Computed values

When CuGdO2 [#194] is calculated with GGA-PBEsol, the B0 is 123 GPa. When Zn2GeSiSb3As [P1] is calculated with GGA-PBEsol, the B0 is 58 GPa. We ran GGA-PBEsol on SrCO3 [#44] and found that its B0 is 63 GPa. When SrCO3 (Pnma) is measured, the bulk modulus is 64 GPa (Brillouin scattering). We ran GGA-PBEsol on ZnSc2Si2 [#127] and found that its B0 is 105 GPa. When ZnBeSi2Sb4 [#82] is calculated with GGA-PBEsol, the B0 is 59 GPa. We ran GGA-PBEsol on Nb5Ge [#65] and found that its B0 is 183 GPa. We ran GGA-PBEsol on MgHg2Zn2Te5 [R3m] and found that its B0 is 43 GPa. When Te4AsP3I4 [#156] is calculated with rVV10, the B0 is 30 GPa. When SnHf3 [#223] is calculated with HSE06 hybrid DFT, the B0 is 115 GPa. When HgCu2Sr2O2Se2 [#139] is calculated with HSE06 hybrid DFT, the B0 is 69 GPa. When ordered W0.5Mo0.5Ru2Rh [#38] is calculated with GGA-PBEsol, the B0 is 328 GPa. When Zr2HfSe3Te3 [#156] is calculated with HSE06+D3(BJ), the B0 is 39 GPa. We ran PET-OMAD-S (machine-learned potential) on Al3Mo3Nb2TaTi3 [#35] and found that its B0 is 154 GPa. We ran PET-MAD-S 1.6 (machine-learned potential) on ordered Ba0.5Ca0.5F2 [#141] and found that its B0 is 71 GPa. When ordered MgPb2S1.5Se1.5 [#8] is calculated with MACE-MPA-0 (machine-learned potential), the B0 is 51 GPa. We ran HSE06 hybrid DFT on Ti3TaSn2 [P-3m1] and found that its B0 is 141 GPa. We ran PET-OMAD-S (machine-learned potential) on Lu2S2Te [Immm] and found that its B0 is 43 GPa. When Ni2ZnCa2 [#71] is calculated with PET-OMat-S (machine-learned potential), the B0 is 61 GPa. When TiMgF6 [#225] is calculated with PET-MAD-S 1.6 (machine-learned potential), the B0 is 81 GPa. We ran GGA-PBEsol on MoW4Ta2 [#166] and found that its B0 is 284 GPa. We ran GGA-PBEsol on TaTlLiKSe4 [#23] and found that its B0 is 23 GPa. When NaGeSb [#156] is calculated with GGA-PBEsol, the B0 is 30 GPa. We ran DFT-LDA on ordered Cd2Se0.5S0.5Po [#82] and found that its B0 is 55 GPa. When ZnLa2Ca [#123] is calculated with GGA-PBEsol, the B0 is 27 GPa.